DFT results

SevenNet-0 (machine-learned potential) predicts that hexagonal InGaO3 in P63/mmc, #194 (uniaxial [0001] strain of +1%) has a volume of 12.0 Å3/atom. As measured, unstrained InGaO3 (P63/mmc) has a volume of 11.42 Å³/atom (diffraction).
PBEsol predicts that Al1 P3 Sc2 in P-6m2, #187 has a volume of 17.8 Å3/atom.